α-SnSe / evGW@r2SCAN / computed E_g: 1.10 eV; vs experimental value: band gap 0.9 eV (orthorhombic GeS type)
LaCeIr2Ga6 (Amm2), +2% biaxial strain in the (001) plane, other dimensions held / r2SCAN meta-GGA / computed E_g: 0.00 eV